| compound | space group | theory | result | expt. |
|---|---|---|---|---|
| Li<sub>2</sub>MgSnSe<sub>4</sub> | Pc, #7 | HSE06 | computed least direct gap 2.88 eV | Li2MgSnSe4 (orthorhombic diamond-like, Pmn21): band gap 2.62 eV (powder, 300 K, UV-vis-NIR diffuse reflectance) |
| Sc<sub>4</sub>B<sub>5</sub>C<sub>3</sub> | Pmm2, #25 | PBE | shear modulus 215 GPa; Young's modulus 484 GPa | - |